Simulation summary

## Cu₂SnSiP₄ in #5
LDA results
remark: doubtful: the average over energy may be far from the value at the Fermi level itself, and can even change the other way
density of electronic states g(E) within roughly 0.4 eV on either side of the Fermi level: 0.435 states/eV per atom

## BaSrSbCl in R3m
TASK results
directionally averaged hole effective mass (harmonic mean): 0.894 m0

## Nd₂CuO₄ in #139, at 4.5 GPa
PBEsol results
average volume per atom: 12 A^3/atom
observed: Nd2CuO4 (I4/mmm) at ambient pressure: volume = 13.45 Å³/atom (20 K, diffraction)

## ZrPd₂NiSi₄ in #6
TPSS results
remark: doubtful: it includes the strain energy of another functional's geometry
formation enthalpy: -0.5 eV atom⁻¹

## C₆H₁₈BGaO in #14, at 2 GPa
optB88-vdW results
conduction-band effective mass: 0.97 m0

## FeIrO₄ in #109
HSE06 results
remark: doubtful
computed E_gap: 0.8 eV

## Hf6GeSi in Pm-3
PBEsol results
remark: without LO-TO splitting
highest-frequency Γ mode without LO–TO splitting: 219 cm-1

## CoNi₃ in #139
MACE-MPA-0 (machine-learned potential) results
formation enthalpy: 0.0 eV atom⁻¹

## Ag₃TlZrS₄ in #215, under biaxial strain of -1% in the (001) plane
SevenNet-l3i5 (machine-learned potential) results
strain energy per atom: 0.734 meV per atom
average in-plane stress (σ_xx + σ_yy)/2 (tensile > 0): -0.412 GPa

## La₆FeCoC₈ in #2
r2SCAN results
density of electronic states g(E) within roughly 0.4 eV on either side of the Fermi level: 0.412 states/eV per atom

## NaP₃ in #12
r²SCANh results
computed E_gap: 0.8 eV

## W5CoRu5Pt in Imm2
PBEsol results
computed E_gap: 0.0 eV

## WMn₂ in #227
MACE-MPA-0 (machine-learned potential) results
average volume per atom: 13 A^3/atom

## Sr₂Pt₆Si in #12
SCAN+rVV10 results
density of electronic states g(E) within roughly 0.2 eV on either side of the Fermi level: 0.332 states/eV per atom

## CsHgN₃O₆ in #146
HSE06 results
remark: doubtful: two programs disagree under PBEsol
computed E_gap: 2.5 eV

## Cs₂Ag₂ZrSe₄ in #21
PBEsol results
K_0: 25 GPa

## Na2Nb2Se3O in P3m1
PBEsol results
G_H: 26.09 GPa
Young's modulus (Voigt–Reuss–Hill average): 70.52 GPa
C11: 173.4 GPa
C12: 40.97 GPa
C13: 35.59 GPa

## TiCo₆Al₆ in #71, under biaxial strain of +2% in the (001) plane
SevenNet-l3i5 (machine-learned potential) results
strain energy per atom: 8.088 meV per atom
average in-plane stress (σ_xx + σ_yy)/2 (tensile > 0): 4.847 GPa

## Cd₇Se₅Te₂ in #160
PET-OMAD-S (machine-learned potential) results
formation enthalpy: -0.5 eV atom⁻¹

## PtNi₄Al₅ in #83, under biaxial strain of -3% in the (001) plane
r2SCAN results
average volume per atom: 12 A^3/atom

## Ga5Al3Se7S in P3m1, at 0.5 GPa
HSE06+D3 results
computed direct gap E_g,dir: 1.812 eV
directionally averaged hole effective mass (harmonic mean): 0.587 m0

## Hf5Ru in P4/mmm
SevenNet-0 (machine-learned potential) results
formation enthalpy: -0.2 eV atom⁻¹

## Y₂TiAu₆ in #191
r2SCAN results
spin polarization P close to the Fermi level: 5.02 %
largest atomic spin magnetic moment: 0.933 Bohr magnetons

## VCuO₂ in #194, lattice parameters set to ScCuO₂ values
PBEsol+DMFT results
largest paramagnetic-state d-shell local moment at long times: 1.975 Bohr magnetons
largest instantaneous d-shell magnetic moment: 2.158 Bohr magnetons

## La₃Cu in #63
PBEsol results
formation enthalpy: -0.1 eV atom⁻¹

## MnFe₄Ni₁₅ in #123
PET-OMat-S (machine-learned potential) results
remark: without LO-TO splitting
highest-frequency Γ mode without LO–TO splitting: 284 cm-1

## Li4FeN2 in Immm
vdW-DF2 results
remark: doubtful: this method may have relaxed the cell to another structure than the given one
net magnetic moment μ: 0.2 μB/atom

## Sc₂AlNbO₇ in #12, C2/m site ordering, fraction of unlike pairs = 0%
HSE06 results
median photon energy of the optical transitions: 9.625 eV

## CdS in R-3m
PET-OMat-S+D3(BJ) (machine-learned potential) results
G_H: 9.71 GPa
Young's modulus (Voigt–Reuss–Hill average): 26.19 GPa
C11: 84.98 GPa
C12: 45.54 GPa
C13: 8.27 GPa
C33: 26.09 GPa
observed: CdS (hexagonal, P63mc): shear modulus = 15 GPa (polycrystal, 293 K), Young's modulus = 42 GPa (293 K, polycrystal average from single-crystal data)

## AuInSb in #107
HSE06 results
density of electronic states g(E) within roughly 0.2 eV on either side of the Fermi level: 0.377 states/eV per atom
avg. Fermi velocity v_F: 10.14 10⁵ m/s

## In₇GaAs₄Bi₄ in #6
r2SCAN results
ρ: 6.412 g/cm³
mean nearest-neighbor separation: 2.701 Å
lattice constant a: 7.807 Å
lattice constant b: 4.505 Å
c: 15.02 Å
angle β between the conventional lattice vectors a and c: 100.0 deg

## TaMo₃S₇Te in #156
HSE06+D3(BJ) results
remark: doubtful: it includes the strain energy of another functional's geometry
formation enthalpy: -1.0 eV atom⁻¹